Cu2CdTiS2Se2 (Fmm2) by r2SCAN => volume 22 Å^3/atom
GaAl3AsSb3 (P3m1, no. 156) by PBEsol => VRH shear modulus G 28.31 GPa, polycrystalline Young's modulus (Hill) 72.58 GPa, elastic stiffness constant C11 94.92 GPa, elastic stiffness constant C12 39.14 GPa, elastic stiffness constant C13 28.48 GPa, elastic stiffness constant C33 117.8 GPa
Ca3Sb2S4Te2 (R-3m, no. 166), (0001) biaxial strain, ε = +1.5% by r2SCAN+D3(BJ) => strain energy 3.642 meV atom⁻¹, mean in-plane stress σ_∥ (positive = tensile) 1.464 GPa
Al2SbAs (P4/mmm), -1.2% uniaxial strain along [110] by r2SCAN => calculated band gap 0.0 eV
rubidium lead cadmium selenide (Rb2PbCd2Se4) (C2/m, no. 12), uniaxial [010] strain of +2% by PET-OMat-S+D3(BJ) (machine-learned potential) => strain energy 1.569 meV atom⁻¹, uniaxial stress (tension positive) 0.821 GPa
Cd2Zn6S5Se3 (P3m1, no. 156) by PBEsol => heat of formation -0.7 eV/atom
Ca2RuNi2 intermetallic (Immm, no. 71) by AM05 => volume 18 Å^3/atom
barium lutetium selenide (BaLu2Se4) (Fd-3m, no. 227) by PBEsol => heat of formation -1.8 eV/atom
HfPtSSe3 (P3m1, no. 156), (0001) biaxial strain, ε = +1.5% by r2SCAN+D3(BJ) => volume 23 Å^3/atom
rhombohedral S (R-3), at 0.5 GPa by HISS => calculated band gap 3.8 eV [measured: S (Fddd) at ambient pressure: band gap 2.6 eV (300 K)]
In2Al3Sb4As (R3m, no. 160) by r2SCAN => wavenumber of the lowest-lying optical phonon at the Brillouin zone centre (negative if imaginary) 30.27 1/cm
corundum-type In2S3, sheared by +3% between the [0001] and [1-100] axes by r2SCAN => strain energy 1.394 meV atom⁻¹, shear stress τ 0.665 GPa
zinc cadmium selenide (ZnCd2Se3) (P3m1, no. 156) by RS-DDH => calculated band gap 1.6 eV [measured: ZnCd2Se3 (alloy, P63mc): band gap 1.99 eV (295 K, photoluminescence)]
Ga2Al3P3Sb2 (Imm2, no. 44) by HSE06 => calculated E_g (direct) 1.496 eV
PtCuAl2 intermetallic (Fm-3m, no. 225) by PBEsol => elastic stiffness constant C44 97.73 GPa, isotropic Poisson ratio (VRH) 0.395
GaAl4P2As3 (I-4m2, no. 119) by PET-OMat-S (machine-learned potential) (remark: without LO-TO splitting) => ω_max(Γ) 424 1/cm
sodium barium niobium oxide (NaBaNb2O6) (P4/mmm, no. 123) by SevenNet-0 (machine-learned potential) => bulk elastic modulus 169 GPa
Ga3AlN2P2 (Cm, no. 8) by PBEsol (remark: without LO-TO splitting) => ω_max(Γ) 559 1/cm
potassium barium molybdenum oxide (K2BaMo2O8) (R-3m, no. 166), uniaxial [1-100] strain of +1% by MACE-MPA-0+D3(BJ) (machine-learned potential) => volume 18 Å^3/atom
MgCd3S3Se (P3m1, no. 156) by r2SCAN => volume 26 Å^3/atom
GaAlB3N5 (R3m), at 20 GPa by HSE06+BSE => exciton binding energy (lowest direct state) 0.548 eV, E_X (lowest bright state) 4.115 eV, n_BSE(589 nm) 2.164
In4SSe3Te2 (R3m) by vdW-DF (remark: doubtful: it includes the strain energy of another functional's geometry) => heat of formation -0.4 eV/atom
hafnium zirconium tin sulfide (HfZrSnS6) (P312, no. 149) by rVV10 => elastic stiffness constant C33 36.76 GPa, elastic stiffness constant C44 8.27 GPa, isotropic Poisson ratio (VRH) 0.269
magnesium gallium selenide (MgGa2Se4) (I-42m, no. 121), fixed MgAl2Se4 cell by evGW0@r2SCAN => calculated E_g (direct) 2.715 eV [measured: unstrained MgGa2Se4 (defect chalcopyrite-like, tetragonal, I-4): band gap 2.96 eV (powder, 300 K, UV-Vis-NIR diffuse reflectance)]
GaAl2P2N (Imm2, no. 44) by PBEsol => polycrystalline longitudinal sound velocity 7.414 km/s, v_t (polycrystal) 4.099 km/s, Θ_D (elastic) 532.0 K
LaCoPt2Al2 intermetallic (Cccm, no. 66) by PBEsol => mean interatomic distance between cobalt and its 8 nearest neighbouring atoms 2.613 Å
copper zinc tin selenide (Cu2ZnSnSe4) (I-42m, no. 121) by r2SCAN (remark: doubtful) => mean phonon thermal conductivity κ_ph at a temperature of 300 K 6.921 W/mK, lattice thermal conductivity perpendicular to the c axis at room temperature 7.114 W/mK, c-axis κ_lat at room temperature 6.537 W/mK, mean κ_lat of the monoisotopic crystal at room temperature 6.998 W/mK [measured: thermal conductivity 3.2 W/(m K) (stannite, 298 K)]
Sb2OSeS (P1, no. 1) by LDA => heat of formation -0.6 eV/atom
NiAs-type NbS (P6_3/mmc, no. 194) by vdW-DF-cx => D(E) averaged from about 0.2 eV below to about 0.2 eV above E_F 0.680 states/eV per atom, ⟨v_F⟩ 5.297 10⁵ m/s
HfNbAg intermetallic (P4/nmm, no. 129) by optB88-vdW => heat of formation -0.1 eV/atom
Na2CaSbH (P4/mmm, no. 123) by r2SCAN => volume 22 Å^3/atom
CaSnPbTe3 (Imm2) by r2SCAN => calculated E_g (direct) 1.216 eV